GeTiO₄ (C222₁, #20) was studied in DFT-r2SCAN, where its atomic volume equals 19 A^3/atom.
Within DFT-HSE06, the Ca-In-Sn compound CaInSn₄ (C2/m, #12) is found to have an atomic volume of 28 A^3/atom.
Within PET-OMat-S (machine-learned potential), zinc platinum arsenide (ZnPtAs) (F4̄3m, #216) is found to have an atomic volume of 18 A^3/atom.
Nb5Cr (Cmmm) (at 10 GPa) was studied in DFT-r2SCAN, where its atomic volume equals 16 A^3/atom.
Within rMS-RPBEl, niobium gallium fluoride (NbGaF₆) (P312, #149) ((0001) plane strained biaxially by +1.6%) is found to have an atomic volume of 22 A^3/atom.
rhodium copper tin silicide (Rh₆Cu₃SnSi₂) (Immm, #71) was studied in DFT-PBEsol, where its atomic volume equals 13 A^3/atom.
Within PET-OMAD-S (machine-learned potential), GaAl2N3 (P-3m1) is found to have an atomic volume of 9 A^3/atom.
Within AM05, the V-Ir-Al-In compound V₄Ir₆AlIn (I4/mmm, #139) is found to have an atomic volume of 14 A^3/atom.
Experiment gives BaNb2O6 (P21/c) a volume of 13.86 Å³/atom (diffraction). barium metaniobate (C2/m, #12) was studied in DFT (LDA), where its atomic volume equals 15 A^3/atom.
strontium manganese chloride (SrMn₂Cl₆) (P3̄1m, #162) was studied in DFT-HSE06, where its atomic volume equals 26 A^3/atom.
Within DFT (LDA), hafnium iridium bismuth antimonide (Hf₂Ir₂BiSb) (P4̄m2, #115) is found to have an atomic volume of 21 A^3/atom.
Within DFT-HSE06, the Hf-Al compound HfAl₅ (Cmmm, #65) is found to have an atomic volume of 17 A^3/atom.
the Hf-Zr-In compound Hf₂ZrIn₃ (Cmmm, #65) was studied in DFT-HSE06, where its atomic volume equals 22 A^3/atom.
barium magnesium fluoride (Ba₂MgF₆) (P3̄m1, #164) was studied in DFT-PBEsol, where its atomic volume equals 14 A^3/atom.
Within DFT-PBEsol, niobium molybdenum aluminum carbide (Nb₂MoAlC₂) (P6₃mc, #186) is found to have an atomic volume of 13 A^3/atom.
the Mg-Rh-Zn compound MgRhZn (Imma, #74) was studied in DFT-HSE06, where its atomic volume equals 16 A^3/atom.
Within DFT-PBEsol, TiMoGe4 (C2/m) is found to have an atomic volume of 15 A^3/atom.
Within WC, the Mg-Pd-Ga compound MgPdGa (P6̄m2, #187) is found to have an atomic volume of 16 A^3/atom.
Within DFT-PBEsol, HgInPTe (R3m, #160) ((101̄0) plane strained biaxially by +1.5%) is found to have an atomic volume of 30 A^3/atom.
CdZn₃S₂Se₂ (Amm2, #38) was studied in MACE-MPA-0 (machine-learned potential), where its atomic volume equals 23 A^3/atom.
Zr2MoPd (P4/mmm) was studied in MS-PBEl, where its atomic volume equals 18 A^3/atom.
Within SevenNet-0 (machine-learned potential), LaBiRuAlO₆ (R3, #146) (P = 12 GPa) is found to have an atomic volume of 11 A^3/atom.
the Ti-Nb-Al compound TiNbAl₆ (Cmmm, #65) was studied in DFT-r2SCAN, where its atomic volume equals 16 A^3/atom.
Within DFT-PBEsol, the Fe-Ga-Sn compound FeGaSn (F4̄3m, #216) (remark: not the ground state; doubtful) is found to have an atomic volume of 17 A^3/atom.
Experiment gives Cu2ZnSnS4 (I-4) a volume of 20.02 Å³/atom (293 K, diffraction). Within AM05, stannite-type CZTS is found to have an atomic volume of 20 A^3/atom.
Within DFT-HSE06, cesium zinc arsenide (Cs₄ZnAs₂) (R3̄m, #166) is found to have an atomic volume of 47 A^3/atom.
Within DFT-r2SCAN, lead cadmium selenide (PbCdSe₂) (Pmc2₁, #26) is found to have an atomic volume of 33 A^3/atom.
As measured, NaGaO2 (Pna21) has a volume of 13.12 Å³/atom (diffraction). Within DFT-PBEsol, NaGaO2 (I-42d) is found to have an atomic volume of 13 A^3/atom.
Zr₈SeS₃ (Imm2, #44) was studied in DFT-PBEsol, where its atomic volume equals 20 A^3/atom.
Within DFT-HSE06, Rh4Ni (I4/m) (at 10 GPa) is found to have an atomic volume of 13 A^3/atom.
PtAlGe (F-43m) was studied in AM05, where its atomic volume equals 17 A^3/atom.
Within r²SCAN+D3(BJ), rubidium lithium zinc oxide (RbLiZnO₂) (I4̄m2, #119) is found to have an atomic volume of 14 A^3/atom.